{"formula": "VP4", "sg": "C2/c", "xc": "r²SCAN", "shear modulus [GPa]": 62, "Young's modulus [GPa]": 148}
{"formula": "zinc-blende InAs", "sg": "F-43m", "xc": "r2SCAN+rVV10", "volume [Å³ per atom]": 28.1, "lab value": "volume 27.79 Å³/atom (diffraction)"}
{"formula": "Ba2FGe4H5Pd2Rh2Sr3", "sg": "Imm2", "xc": "GGA-PBEsol", "density [g/cm³]": 6.00, "states at Fermi level [per eV per atom]": 0.22}
{"formula": "BaBiKO7U", "sg": "Ama2", "xc": "r²SCAN", "lattice thermal conductivity in its best direction at 300 K by the Boltzmann equation in r2SCAN [W/(m K)]": 3.04}
{"formula": "Sn2Sb", "sg": "I41/amd", "xc": "r2SCAN+rVV10", "shear modulus [GPa]": 28, "Young's modulus [GPa]": 72}
{"formula": "CoGaV6", "sg": "P4/mmm", "xc": "r²SCAN", "density [g/cm³]": 6.85, "energy above competing phases [meV/atom]": 98, "cohesive energy [eV/atom]": 4.57, "states at Fermi level [per eV per atom]": 0.88}
{"formula": "B3CDy12Pb4", "sg": "Im-3m", "case": "(1 0 0) slab", "xc": "r²SCAN", "surface energy [J/m²]": 1.10}
{"formula": "Sb2SeZn", "sg": "R3m", "xc": "HSE", "volume [Å³ per atom]": 29.9}
{"formula": "MnO3Zn2", "sg": "Cmc21", "xc": "HSE", "theoretical least direct gap [eV]": 1.98, "density [g/cm³]": 5.21, "energy above competing phases [meV/atom]": 11}
{"formula": "AgCaLaSSe2", "sg": "Cmcm", "xc": "r²SCAN", "formation energy [eV per atom]": -1.81}
{"formula": "CrMnO6V", "sg": "P-1", "xc": "r2SCAN+U", "largest atomic moment [μB]": 2.71, "magnetisation [T]": 0.00, "lead of parallel spins over the best other order [meV per magnetic atom]": -1}
{"formula": "Pr2Sn4Zn", "sg": "Pnma", "xc": "r2SCAN, from the optical spectrum", "plasma energy of the free electrons [eV]": 3.38}